DFT results

At the r²SCAN+rVV10 level, MgFeRu3Os2Al2Si7 (P-1) shows an elastic shear modulus of 127 GPa and a Young modulus of 316 GPa.
At the HSE06 with spin-orbit coupling level, MgAl2GeSb4 (I-42m) shows a calculated electronic band gap of 0.89 eV.
At the DFT (r2SCAN) level, Sc2OsSi2 (Pbam) shows an enthalpy of formation of -0.87 eV/atom.
According to hybrid DFT (HSE06), KHgSnNb3S6 (P6_3) has a calculated electronic band gap of 0.00 eV.
At the hybrid DFT (HSE06) level, TiO(SO4)·H2O (P212121) shows a calculated smallest valence-to-conduction band separation at the same k-point of 4.21 eV.
At the hybrid DFT (HSE06) level, LuAlO3 (Pnma) shows an enthalpy of formation of -3.43 eV/atom.
At the DFT (r2SCAN) level, the (10-10) facet of La3Ni2RuAl3 (P-62m) (spin polarization neglected) shows a surface energy of 1.05 J/m^2.
At the r²SCAN+rVV10 level, Cs6K2Au5Br3 (P4/mmm) shows an enthalpy of formation of -0.95 eV/atom.
At the DFT (r2SCAN) level, Mn3Fe9Si4 (Amm2) shows an average volume per atom of 11.7 A^3/atom.
At the DFT (r2SCAN) level, TaMn6RuAs2 (P4mm) (remark: the magnetic order is undecided) shows a net spin moment of 0.05 μ_B/atom.
At the hybrid DFT (HSE06) level, boron phosphide (BP) (P6_3mc) shows a calculated electronic band gap of 2.05 eV. In experiments on BP (F-43m), the band gap is 2.0 eV (300 K).
According to DFT (r2SCAN), NaCu2Ta4O12 (Pmmn) has a bulk modulus K of 195 GPa.
According to DFT (r2SCAN), the (001) facet of V36Au12C25 (C2/m) (remark: on the first side of (001), next to Au) has a dissociation barrier of adsorbed H2O (r2SCAN) of 1.80 eV, a DFT-r2SCAN reaction barrier for H2O dissociation starting from the free molecule and clean surface of 1.55 eV, a DFT-r2SCAN energy of side-by-side H2O dissociation products of 1.43 eV and a r2SCAN TS energy for H2O dissociation relative to the gas-phase molecule and clean surface of 1.55 eV.
According to DFT (r2SCAN), Zr2RuSb2 (F-43m) has a ρ of 7.55 g cm⁻³, a decomposition energy ΔEd (compound minus competing phases) of 54 meV atom⁻¹ and an atomization energy per atom of 5.26 eV/atom.
At the DFT (r2SCAN) level, the (118) facet of TiV2Tc2 (I4/mmm) shows a surface energy of 3.19 J/m^2.
At the hybrid DFT (HSE06) level, TiSi2O6 (I-42d) shows a calculated smallest valence-to-conduction band separation at the same k-point of 6.21 eV, a ρ of 2.01 g cm⁻³ and a decomposition energy ΔEd (compound minus competing phases) of 39 meV atom⁻¹.